Simulation summary

When Mn₆CN₂ (space group P-31m, #162) (at 10 GPa) is calculated with r2SCAN meta-GGA (remark: doubtful), the G_Hill is 117.2 GPa, the modulus of elasticity (Hill average) is 301.5 GPa, the elastic constant C11 is 368.7 GPa, the elastic constant C12 is 164.9 GPa, the elastic constant C13 is 155.9 GPa and the elastic constant C33 is 422.9 GPa.
We ran RPA@r²SCAN on LiNbRhTl (space group F-43m, #216) (remark: doubtful: it includes the strain energy of another functional's geometry) and found that its formation energy is -0.22 eV/atom.
When NaCl₃ (space group R-3m, #166) (+0.5% uniaxial strain along [1-100]) is calculated with DFT (PBEsol), the average volume per atom is 29.2 Å³/atom.
We ran DFT (PBEsol) on LaNiO3 (space group Imma) and found that its average volume per atom is 10.9 Å³/atom. When LaNiO3 (R-3c) is measured, the volume is 11.25 Å³/atom (diffraction).
We ran EAM (force field) on Co₄PtPd₄ (space group I4/mmm, #139) and found that its B0 is 206 GPa.
We ran AM05 on K4Cd4As2BiSb (space group I4mm) (-3.6% biaxial strain in the (110) plane) and found that its average volume per atom is 28.4 Å³/atom.
We ran DFT (PBEsol) on corundum-type Mg₄Ta₂O₉ (-1.5% biaxial strain in the (0001) plane) and found that its theoretical minimum direct band gap is 4.382 eV.
We ran DFT-LDA on NiCo₆Al (space group P4/mmm, #123) and found that its average DOS within approximately ±0.2 eV of the Fermi level is 1.431 states/eV per atom, its spin polarization near EF is -56.22 %, its maximum atom-resolved spin moment is 1.519 Bohr magnetons, its magnetocrystalline anisotropy energy E_MCA (positive favors an easy axis) is 0.009 meV atom⁻¹, its magnetocrystalline anisotropy constant K (K > 0 for an easy axis) is 0.139 MJ/m³ and its μ_orb of the most magnetic element is 0.065 Bohr magnetons.
We ran HISS+SOC on LuInSn2 (space group P4/nmm) and found that its average DOS within approximately ±0.2 eV of the Fermi level is 0.348 states/eV per atom.
We ran r2SCAN meta-GGA on ordered Hf₀.₇₅Zr₀.₂₅PdGe (space group Cm, #8) (-0.5% uniaxial strain along [100]) and found that its average DOS within approximately ±0.4 eV of the Fermi level is 0.240 states/eV per atom, its energy difference ΔE with respect to the unstrained lattice is 0.236 meV atom⁻¹ and its uniaxial tensile stress (negative in compression) is -0.858 GPa.
We ran DD-PBE0 on InAl₅P₂As₄ (space group P3m1, #156) (-1.5% biaxial strain in the (0001) plane) and found that its theoretical electronic band gap is 1.08 eV.
We ran LC-ωPBE on K₄LiCuAsP (space group Cm, #8) and found that its theoretical electronic band gap is 5.98 eV.
When FeCo3Si2 (space group C2/m) (at 7.5 GPa) is calculated with HSE06 hybrid DFT (remark: doubtful), the net spin moment is 1.17 μB per atom.
We ran r2SCAN meta-GGA on In₄SnC₂S (space group P-6m2, #187) and found that its average volume per atom is 18.5 Å³/atom.
We ran DFT-LDA on ordered MgPt₂Al₀.₅Ga₁.₅ (space group C2, #5) and found that its average DOS within approximately ±0.4 eV of the Fermi level is 0.356 states/eV per atom.
When MgTeMoO₆ (space group P2₁2₁2, #18) (+2% biaxial strain in the (001) plane) is calculated with HSE06 hybrid DFT, the theoretical minimum direct band gap is 4.307 eV.